LDA run on VPdPt (Pmmn), 2 + 2 superlattice finished: formation energy per atom = -0.46 eV per atom
PET-OMat-S (machine-learned potential) run on Hf2TaNbMn4 (P4/mmm), 1 + 1 superlattice finished: G_VRH = 68.45 GPa, VRH Young's modulus = 181.9 GPa, single-crystal elastic constant C11 = 326.6 GPa, single-crystal elastic constant C12 = 103.2 GPa, single-crystal elastic constant C13 = 102.2 GPa, single-crystal elastic constant C33 = 321.8 GPa
PET-OMat-S (machine-learned potential) run on Fe2CoNi4W (P4/mmm), 1 + 1 superlattice finished: V/N = 11.5 Å3/atom
r2SCAN run on MoAl5 (P6322) finished: V/N = 15.1 Å3/atom [experiment: volume 15.43 Å³/atom (diffraction)]
r2SCAN run on InAl2NP2 (P3m1) finished: threshold energy for strong absorption (10 per micrometer) = 2.902 eV, R(589 nm) = 25.16 %, n(589 nm) = 2.997, 589 nm extinction coefficient = 0.206, n(193 nm) = 1.834, 193 nm extinction coefficient = 2.448
PBEsol run on CaMgSn2O6 (Amm2), 1 + 1 superlattice finished: highest phonon frequency at q = 0 for the cell used in the calculation = 666.7 cm^-1
r2SCAN run on Cr10SnGe (Cmmm), 1 + 1 superlattice finished: avg. distance from Ge to its 14 NNs = 2.668 angstrom
HSEsol run on CrMoP2 (P-3m1), 1 + 1 superlattice finished: bulk modulus B0 = 244 GPa
HSE06 run on InGaP2 (P3m1), 1 + 1 superlattice finished: V/N = 22.9 Å3/atom
OFR2 run on CuPtAl3 (P2/m), 1 + 1 superlattice finished: calculated E_gap = 0.00 eV
PET-MAD-S 1.6 (machine-learned potential) run on B2 PtAl finished: formation energy per atom = -0.99 eV per atom [experiment: PtAl (P213): formation enthalpy -47.95 kcal/mol (298 K)]
r2SCAN run on AlSb (P42/mnm) finished: formation energy per atom = -0.18 eV per atom [experiment: AlSb (zincblende, F-43m): formation enthalpy -50.4 kJ/mol (298.15 K)]